Crystal, Space group, Functional, Cell volume per atom [Å3/atom], lab value
NiAs-type chromium antimonide, -, DFT (PBE), 21, volume 19.88 Å³/atom (diffraction)
Al₃PSb₂, "Cm, no. 8", PET-OMAD-S (machine-learned potential), 26, -
IrLaGe₃, "I4mm, no. 107", DFT (PBEsol), 20, -
CdCa₃O₄, "P4/mmm, no. 123", DFT (PBEsol), 13, -